DFT results

Crystal  Symmetry  Case  Functional  Remark  Result  measured
Cr2HF  P-4m2  at 6 GPa  PBE  not the ground state  volume 9.5 Å³/atom  -
PbSe  -  sheet, +4.8% biaxial strain in its plane  optB88-vdW  -  ionization energy 5.10 eV  -
Co3TeO6  R3  -  LDA+U  not the ground state  largest spin moment on one atom 2.663 μB  ordered moment = 2.87 μB (for Co, 1.5 K, neutron powder diffraction)
NbSiC2  Pm  +3.6% biaxial strain in the (001) plane  r2SCAN  -  lattice constant a 6.146 Å; lattice constant b 3.324 Å; lattice constant c 12.24 Å; density 4.813 g/cm³; mean distance to the nearest neighbour 1.948 Å; shortest distance from Nb to its first shell of neighbours 2.020 Å  -
GeBi2I2  R-3m  -2.4% biaxial strain in the (0001) plane  PBE+D3(BJ)  -  energy relative to the unstrained cell 8.969 meV/atom; mean in-plane stress, positive in tension -1.805 GPa  -
HfMo2N3  C2/m  C2/m order with 50% unlike pairs  WC  doubtful: it includes the strain energy of another functional's geometry  formation energy -0.91 eV/atom  -
B2 RuAl  -  -3% biaxial strain in the (001) plane  PBEsol  -  lowest optical phonon at the zone centre (negative if imaginary) 335.4 cm⁻¹  -
AgCuSe  P4/nmm  +1.5% uniaxial strain along [110]  PBEsol  doubtful  density of states within about 0.2 eV of the Fermi level 0.097 states/eV per atom  -
CuCdAlO3  P3m1  -  MACE-MPA-0 (machine-learned potential)  -  volume 10.9 Å³/atom  -
ordered Hf0.5Zr0.5S2  R-3m  -  r²SCAN+rVV10  -  volume 19.1 Å³/atom  -
galena (PbS)  -  -  RPBE  -  longitudinal speed of sound in a polycrystal 3.467 km/s; transverse speed of sound in a polycrystal 1.998 km/s; elastic Debye temperature 217.6 K  longitudinal speed of sound = 3450 m/s (300 K, ultrasonic pulse-echo), transverse speed of sound = 1910 m/s, or 1.91 km/s (NaCl type), Debye temperature = 225 K (cubic NaCl, calorimetric, 3-D Debye fit to heat capacity, 50 K to room temperature)
YNiC2  Amm2  -  r2SCAN  -  longest distance from Ni to its first shell of neighbours 1.979 Å  -
ordered Ga0.5Al1.5O3  Cm  -2% biaxial strain in the (100) plane  PBE  -  volume 9.8 Å³/atom  -
GaBAsSb  R3m  on the lattice of InBAsSb  rev-vdW-DF2  -  density of states within about 0.2 eV of the Fermi level 0.435 states/eV per atom; mean Fermi velocity 7.134 10⁵ m/s  -
ordered Ta0.5Nb0.5C  P-6  -  PET-OMat-S (machine-learned potential)  -  bulk modulus 258 GPa  -
Hf2SnGeO8  Immm  -  PBEsol  -  longest distance from Sn to its first shell of neighbours 2.101 Å  -
Ga6Se5S  -  sheet  PBE  -  mean electron effective mass 0.17 m_e  -
SnSi2  P3m1  -  PBE  -  bulk modulus 63 GPa  -
ordered CrS0.5Se0.5  P3m1  on the lattice of Mn2SSe  PBEsol  -  density of states within about 0.2 eV of the Fermi level 0.666 states/eV per atom; mean Fermi velocity 2.900 10⁵ m/s; spin polarisation near the Fermi level 99.99 %; largest spin moment on one atom 3.660 μB  -
TaCrN2  P4/mmm  -  PBEsol  -  formation energy -0.88 eV/atom  -
ordered ZnS0.5Te0.5  P-4m2  -1% biaxial strain in the (001) plane  HSE06@PBE  -  calculated smallest direct gap 1.699 eV  -
Ga3PAs2  P3m1  -  PET-OMat-S (machine-learned potential)  -  elastic constant C44 35.97 GPa  -
PbZnO2  P4mm  -  mBJ  doubtful  hole mass (harmonic mean over directions) 0.942 m_e  -
TiO  P-6m2  -  PBE  -  energy relative to the C2/m structure 49.65 meV/atom  -
RbNaLi2Cl6  Pmm2  at 4.5 GPa  PBEsol  -  density 2.857 g/cm³; mean distance to the nearest neighbour 2.471 Å; shortest distance from Rb to its first shell of neighbours 3.266 Å; longest distance from Rb to its first shell of neighbours 3.412 Å; change in volume -15.95 %  -
BN  P-6m2  at 0.5 GPa  GLLB-SC  -  calculated band gap 7.22 eV  BN (P-6m2) at ambient pressure: optical gap = 6.04 eV (deep-UV cryogenic micro-photoluminescence of the exciton)
Mo2As3  C2/m  -  PBEsol  -  mean distance from the Mo site to its first shell of neighbours 2.731 Å  -
marcasite RuP2  -  -  r2SCAN  -  calculated smallest direct gap 1.142 eV  -
SnPbBi4Te8  -  2D form  GLLB-SC  doubtful: the gap is so narrow that the bands may be inverted  mean electron effective mass 0.12 m_e  -
Sr2NbTiO6  P4/mmm  -1% biaxial strain in the (001) plane  PW91  -  calculated band gap 0.00 eV  -
β-LiAl  Fd-3m  at 8 GPa  r2SCAN  -  volume 14.0 Å³/atom  -
Nb3TiC3Si  P3m1  -  PBE  -  calculated band gap 0.00 eV  -